Calculated properties

ZnIn2HfO6 (#146) | r2SCAN meta-GGA | calculated smallest direct gap 3.013 eV
Mg2ZnO3 (#187), +1% biaxial strain in the (0001) plane | revTPSS | calculated smallest direct gap 2.407 eV
Ga3Al2BAs6 (#156), +1.6% biaxial strain in the (0001) plane | r2SCAN meta-GGA | calculated smallest direct gap 0.249 eV
MgZn2HgTe4 (#6) | BLYP | calculated smallest direct gap 0.562 eV
Na2TaBiO6 (#146), +1.6% biaxial strain in the (10-10) plane | HSE06 hybrid DFT | calculated smallest direct gap 2.779 eV
cubic double perovskite strontium aluminum niobate, +2% biaxial strain in the (111) plane | LC-ωPBE | calculated smallest direct gap 9.911 eV
Zn3Be3Se5Te (#156) | GW (G₀W₀@r2SCAN) | calculated smallest direct gap 3.204 eV
Ba3CaTe4 (#65) | AM05 | calculated smallest direct gap 1.587 eV
BiInS3 (#11) | HSE06 hybrid DFT | calculated smallest direct gap 2.344 eV; vs expt.: BiInS3 (Pnma): band gap = 1.3 eV (film, 500 nm, optical absorption)
K2NiF4-type Ba2ZrO4, -1% uniaxial strain along [100] | WC | calculated smallest direct gap 3.197 eV
orthorhombic Cu3AsS4, +1% biaxial strain in the (100) plane, other dimensions held | HSE12s | calculated smallest direct gap 1.645 eV | energy relative to the unstrained cell 1.883 meV/atom | mean in-plane stress, positive in tension 1.589 GPa; vs expt.: unstrained Cu3AsS4 (Pmn21): smallest direct gap = 1.44 eV (optical and photocurrent spectra)
Cu2MgGeSSe3 (#8), at 2 GPa | HSE06 hybrid DFT | calculated smallest direct gap 1.553 eV
ScAgCr2O8 (#119) | LDA+U | calculated smallest direct gap 0.927 eV
Lu2CrO6 (I-42m), +1.5% shear strain between [110] and [001] | HSE06 hybrid DFT | calculated smallest direct gap 3.843 eV
In2CdF4 (#139) | HISS | calculated smallest direct gap 2.434 eV
CuCdI3 (C2/m) | N12-SX | calculated smallest direct gap 2.376 eV